compound, space group, case, method, remark, net magnetic moment μ [μB/atom], measured
Co10NiPtAl4, Imm2, -1.5% uniaxial strain along [100], DFT-r2SCAN, "doubtful: the cells may be in different spin or electronic states, so their differences needn't come from the stated change", 0.9, -
PdUSb2, P4/nmm, "ε_biax = +3% in the (001) plane, all other strains zero", DFT-r2SCAN, -, 0.0, -
AgTi2, Cmmm, -, DFT-HSE06, -, 0.8, -
ZrFeBiSrO6, R3, -, DFT-PBEsol, not the ground state, 0.5, -
VOF2, Imm2, uudd state, MVS, -, 0.0, -
Al3Ag3Co2, P4/mmm, P = 2.5 GPa, r2SCAN+rVV10, -, 0.3, -
NiMg3O4, Cmmm, -, N12-SX, -, 0.0, -
Ni, Fm-3m, +1.5% uniaxial strain along [111], OFR2, -, 0.7, "unstrained Ni (fcc, Fm-3m): saturation moment per atom = 0.61 μB (298 K)"
Al2PdFe2B2, Cmmm, -, r2SCAN-L, -, 0.4, -
SnCo6Cr, P4/mmm, -, DFT-PBEsol, doubtful, 0.5, -
Ni7CoB4, Amm2, "ε_[001] = -1%, uniaxial", DFT-r2SCAN, -, 0.1, -
La2Mn2Al2C, C2/m, spins alternating (010) planes, DFT-PBEsol, -, 0.0, -
Pt2NpGe2, I4/mmm, -, DFT (LDA), not the ground state, 0.8, -
Cu2YO4, I4_1/a, (001)-plane biaxial strain: +3%, DFT-PBEsol, -, 0.1, -
Co4WNb5, P4/mmm, cell parameters taken from Nb5WMo4, DFT-PBEsol, -, 0.7, -
perovskite KNiF3, Pm-3m, "+1.5% biaxial strain in the (001) plane, other dimensions held", DFT-PBEsol, -, 0.0, -
GaAlMn2N, P4/mmm, cell parameters taken from Mn2RuGaN, DFT-PBEsol, -, 0.5, -
Cr2MnGeSe6, R3, -, rSCAN, -, 1.0, -
USSe, Pnma, "ε_[100] = +1%, uniaxial", rVV10, -, 0.7, "unstrained USSe (Pnma): saturation moment per atom = 0.3633 μB (2 K, SQUID magnetometry)"
Co2Nb, P6_3/mmc, -, PBEsol+SOC, -, 0.2, -
Ti4NbCo5, P4/mmm, -, DFT-r2SCAN, -, 0.5, -
Pt2MnZr, Pmmm, (001)-plane biaxial strain: -1%, DFT-r2SCAN, not the ground state, 0.0, -
CrFe2ZnO6, R3, -, DFT-PBEsol, -, 0.4, -
double perovskite WCoSr2O6, I4/m, -, DFT (LDA), -, 0.3, -
TaNb2Co8Al, R3m, -0.5% uniaxial strain along [0001], DFT-PBEsol, doubtful, 0.0, -
L10 NiFe, -, -, DFT-PBEsol, -, 1.6, "Fe0.5Ni0.5 (alloy, Fm-3m): saturation moment per atom = 1.65 μB (magnetisation)"
Al4Ni2PtCo, P4mm, -, HSE03, -, 0.2, -
NiPdPt2Co2, P4mm, (001)-plane biaxial strain: +1.5%, AM05, -, 1.0, -
ZrTa2Fe3, P4/mmm, spins alternating (110) planes, DFT (LDA), -, 0.0, -
Au2NiCo3Mn2N, Fmm2, "ε_biax = -2.25% in the (001) plane, all other strains zero", DFT-HSE06, -, 1.6, -
Fe2As2O7, P2_1/c, -, DFT-r2SCAN, -, 0.7, -
Fe4CoIn2, R-3m, "+1.5% uniaxial strain along [0001], other dimensions held", DFT-r2SCAN, -, 1.6, -